DFT results

crystal	symmetry	system	functional	remark	result	experiment
intermetallic WRu5	P-62m	-	PET-OMAD-S (machine-learned potential)	without LO-TO splitting	highest optical phonon frequency at Γ 238 cm⁻¹	-
lead mercury selenide Pb6HgSe7	I4/mmm	-	PBEsol	-	average DOS within approximately ±0.4 eV of the Fermi level 0.111 states/eV per atom	-
BaS2	I4/mcm	-	HSE06	-	theoretical minimum direct band gap 2.672 eV	-
ordered GeS0.25Se0.75	R-3m	-	r2SCAN	-	elastic stiffness constant C44 66.99 GPa; VRH Poisson's ratio 0.195; polycrystalline longitudinal elastic wave velocity vl 4.890 km s⁻¹; speed of sound (shear waves, polycrystal) 3.011 km s⁻¹; Debye temperature derived from elastic moduli 355.6 K	-
ZnTiGa2	P4/mmm	-	r2SCAN	-	lowest optical phonon frequency at Γ (imaginary shown as negative) 152.4 cm⁻¹	-
Sc4InN5	Immm	-	LDA	-	enthalpy of formation -1.84 eV/atom	-
Cs4Na4Po3Te	I4mm	-	r2SCAN+SOC	doubtful: it includes the strain energy of another functional's geometry	formation energy referenced to the P4/nmm phases of CsNaPo and CsNaTe 1.562 meV/atom	-
Sc2SbAsO6	R3m	under biaxial strain of +1.6% in the (10-10) plane	HSE06	without LO-TO splitting	highest optical phonon frequency at Γ 763 cm⁻¹	-
Y2C3N6	C2/m	-	PET-OMAD-S (machine-learned potential)	without LO-TO splitting	highest optical phonon frequency at Γ 2086 cm⁻¹	-
ordered Ga0.5Al0.5P	R3m	under biaxial strain of +1.5% in the (0001) plane	N12	-	cell volume per atom 20.2 Å3/atom	-
intermetallic Mg2PtSn	P6_3/mmc	-	r2SCAN+D3(BJ)-ATM	-	theoretical band-gap energy 0.00 eV	-
La4S2TeSeH4	C2/m	-	PET-OMAD-S (machine-learned potential)	-	Voigt–Reuss–Hill shear modulus 35.10 GPa; VRH Young's modulus 89.69 GPa; highest zone-center phonon frequency of the computed cell 964.2 cm⁻¹; formation energy referenced to the P-3m1 phases of La2SSeH2 and La2STeH2 5.459 meV/atom; VRH Poisson's ratio 0.278; polycrystalline longitudinal elastic wave velocity vl 4.338 km s⁻¹	-
scandium indium aluminum nitride Sc2InAlN4	C2/m	[100] axis strained uniaxially by -1.6%	r2SCAN	without LO-TO splitting	highest optical phonon frequency at Γ 674 cm⁻¹	-
yttrium lutetium nickel antimonide Y3LuNi4Sb4	P-43m	-	SCAN+rVV10	doubtful: it includes the strain energy of another functional's geometry	formation energy referenced to the F-43m phases of YNiSb and LuNiSb 2.807 meV/atom	-
copper indium antimonide CuIn4Sb	C2/m	at the lattice parameters of AgIn4Sb	HSE06	-	average DOS within approximately ±0.2 eV of the Fermi level 0.399 states/eV per atom	-
hafnium sulfide HfS2	Pbca	-	HSE06	-	theoretical minimum direct band gap 2.117 eV	-
barium silver arsenide BaAg2As2	I4/mmm	-	PBEsol+D3(BJ)	-	enthalpy of formation -0.51 eV/atom	-
intermetallic RuCoNiAl3	P4mm	under biaxial strain of -2% in the (110) plane	HSE06	-	lowest optical phonon frequency at Γ (imaginary shown as negative) 136.3 cm⁻¹	-
intermetallic Mo2PtNi	Pmm2	-	BEEF-vdW	-	enthalpy of formation -0.14 eV/atom	-
Mg2ZrPd	P4/mmm	-	SevenNet-0 (machine-learned potential)	doubtful: it relaxed to a cell whose proportions differ from the given one's by over 8%	enthalpy of formation -0.27 eV/atom	-
ScAgCd2	Fm-3m	-0.8% biaxial strain in the (111) plane	r2SCAN	-	theoretical band-gap energy 0.00 eV	-
rock salt InAs	Fm-3m	under biaxial strain of +2% in the (001) plane	HISS	-	cell volume per atom 23.2 Å3/atom	unstrained InAs (F-43m): volume = 27.79 Å³/atom (diffraction)
1T-PdSe2	P-3m1	+1.5% shear strain between [0001] and [1-100]	PBEsol	-	average DOS within approximately ±0.2 eV of the Fermi level 0.402 states/eV per atom; ⟨vF⟩ 5.779 10⁵ m/s; E(ε) − E(0) 0.203 meV/atom; shear stress component 0.294 GPa	-
intermetallic ZrNiCuAl	F-43m	-	PET-OMat-S (machine-learned potential)	-	incompressibility 138 GPa	-